formula, symmetry, case, lab value, method, remark, result
rhombohedral CsIF6 (cesium hexafluoroiodate(V)), "R-3, no. 148", "(11-20)-oriented surface, 8.1 Å thin film", -, DFT (r2SCAN), -, ionization potential (IP) 7.72 eV
orthorhombic YbAuIn2(001) surface, "Cmcm, no. 63", 3.8 Å thin film, -, MS-PBEl, doubtful, N(E) within ~0.2 eV of EF 0.932 states/eV per atom
La2Si2O7, C2/m, "N substituting for O (site 1 of 3), 1 in 21", -, DFT-PBEsol, -, total spin moment per cell 1 Bohr magnetons; maximum local spin moment 0.561 Bohr magnetons
MgScNb2N4, P2/m, "O substituting for N (next to 2 Mg, 3 Nb and 1 Sc), 1 in 16", -, hybrid DFT (HSE06), "doubtful: the cells may differ in a second way, such as a distortion that only some of them made, so their differences needn't come from the stated change", N(E) within ~0.4 eV of EF 0.132 states/eV per atom
orthorhombic CaAuAl2(001) surface, "Cmcm, no. 63", 14.0 Å thin film, -, hybrid DFT (HSE06), -, calculated band gap 0.00 eV
Hf6ZnSn2, -, "(10-10) thin film, thickness t ≈ 13 Å (ordered-cell indices), In substitution at the outermost Sn sites", -, DFT (LDA), -, WF 3.84 eV
tetragonal Sn3GeSi2, "I-4m2, no. 119", -, -, PET-OMat-S (machine-learned potential), -, mean atomic volume 28.7 Å3/atom
Cu2HfSSe2, C2/m, -, -, PET-MAD-S 1.6+D3(BJ) (machine-learned potential), -, bulk modulus B 60 GPa
monoclinic Pd3Ni, "C2/m, no. 12", "Pt at the Pd position (site 1 of 3), 1 out of 24", -, DFT (r2SCAN), -, N(E) within ~0.4 eV of EF 1.195 states/eV per atom; spin polarization near EF -56.63 %; total spin moment per cell 16.51 Bohr magnetons; maximum local spin moment 1.030 Bohr magnetons
orthorhombic Ca3Cu2O5, "Immm, no. 71", "neutral Cu vacancy, relative to the pure elements, supercell of 50 atoms", -, r²SCAN+rVV10, -, defect formation enthalpy ΔHf 1.30 eV
post-perovskite magnesium metagermanate, "Cmcm, no. 63", "Mo at the Ge position, 1 out of 6", "undoped MgGeO3 (Pbca): optical gap 5.68 eV (polycrystal, 295 K, diffuse reflectance)", hybrid DFT (HSE06), -, calculated widest DOS gap near the Fermi level EF 2.142 eV; calculated gap between the highest occupied and lowest unoccupied levels 2.142 eV; total spin moment per cell 2 Bohr magnetons
Mg3YPd4, P4/mmm, "Sc substituting for Y, 1 in 4", -, MACE-MPA-0 (machine-learned potential), -, substitutional energy -0.16 eV
monoclinic Rb2CdZn2O4(110) surface, "C2/m, no. 12", 9.8 Å thin film, -, DFT-PBEsol, doubtful: the reference from which the result counts may be unsound, γ_surf 0.48 J/m2
monoclinic Ti2Te, "C2/m, no. 12", -, -, PET-OMat-S (machine-learned potential), -, mean atomic volume 20.7 Å3/atom
tetragonal GaO (gallium monoxide), "P41212, no. 92", "(001)-oriented surface, 13.5 Å thin film", -, DFT-PBEsol, -, WF 5.34 eV
Hf3TiS4Se4, -, "Te at the S position (site 4 of 4) in a sheet, 1 out of 12", -, optB88-vdW, -, CBM depth below vacuum 5.55 eV